| Crystal | Space group | Case | Method | Remark | Mean atomic volume [Å3/atom] | experimental value |
|---|---|---|---|---|---|---|
| AlMn<sub>3</sub>C | Pm-3m | - | GGA-PBEsol | - | 10.6 | - |
| ZnCd<sub>2</sub>MgS<sub>4</sub> | Cm | - | GGA-PBEsol | - | 22.7 | - |
| Ge3Si3N8 | Pm | - | MACE-MPA-0 (machine-learned potential) | - | 11.6 | - |
| rock-salt ZnS | - | - | CHGNet 0.3.0 (machine-learned potential) | - | 16.7 | ZnS (16-layer polytype, P63mc): volume = 19.78 Å³/atom (diffraction) |
| AlSc<sub>4</sub>N<sub>5</sub> | Immm | +2.4% isotropic strain within the (010) plane | PET-MAD-S 1.6 (machine-learned potential) | - | 11.1 | - |
| θ-Al2O3 | C2/m | - | MACE-MPA-0 (machine-learned potential) | - | 9.7 | volume = 9.37 Å³/atom (diffraction) |
| Sn<sub>3</sub>HfO<sub>6</sub> | P4/mmm | under an applied pressure of 6 GPa | revTPSS | - | 13.2 | - |
| rock-salt TiN | Fm-3m | +0.75% isotropic strain within the (001) plane | GGA-PBEsol | - | 9.4 | unstrained TiN (Fm-3m): volume = 9.51 Å³/atom (diffraction) |
| GaAlCdTe<sub>4</sub> | I-4 | - | GGA-PBE | - | 33.6 | - |
| Ag<sub>4</sub>STe | R-3m | - | PET-MAD-S 1.6 (machine-learned potential) | - | 22.4 | - |
| Ni<sub>3</sub>IrSi<sub>4</sub> | Pm | - | GFN1-xTB (tight binding) | doubtful: it relaxed to a cell whose proportions differ from the given one's by over 8% | 14.2 | - |
| ZnCdLi<sub>6</sub> | R-3m | - | GGA-PBEsol | - | 16.7 | - |
| ZnLaPt<sub>2</sub> | P4/mmm | - | PW91 | - | 19.7 | - |
| SnGeSi<sub>2</sub>N<sub>4</sub> | I-4 | under an applied pressure of 8 GPa | GGA-PBEsol | - | 11.8 | - |
| Zn<sub>4</sub>SSe<sub>2</sub>Te | Cm | - | PET-OMAD-S (machine-learned potential) | - | 22.8 | - |
| L12 Pt<sub>3</sub>Mn | - | spin polarisation off | GGA-PBEsol | - | 14.0 | Pt3Mn (Pm-3m): volume = 14.83 Å³/atom (diffraction) |
| pyrite-type PdSe<sub>2</sub> | - | - | rVV10 | - | 21.2 | PdSe2 (Pbca): volume = 21.20 Å³/atom (diffraction) |
| B-Nb2O5 | C2/c | - | PBE+D3(BJ) | - | 12.1 | volume = 11.91 Å³/atom (diffraction) |
| Sc<sub>2</sub>BGe<sub>2</sub> | I4/mmm | - | revTPSS | - | 18.4 | - |
| TiHfMg<sub>4</sub>S<sub>8</sub> | P222<sub>1</sub> | - | MACE-MPA-0+D3(BJ) (machine-learned potential) | - | 20.3 | - |
| Zn<sub>3</sub>CdSTe<sub>3</sub> | Pm | - | GGA-PBE | - | 28.5 | - |
| MoW | R3 | -1.2% isotropic strain within the (10-10) plane | EAM (force field) | - | 16.3 | - |
| BiSb<sub>5</sub>Te<sub>6</sub> | P3m1 | +0.8% isotropic strain within the (0001) plane | PBE+D3(BJ) | - | 31.7 | - |
| PtZrSi | F-43m | - | r²SCAN | - | 19.0 | PtZrSi (Pnma): volume = 16.17 Å³/atom (295 K, diffraction) |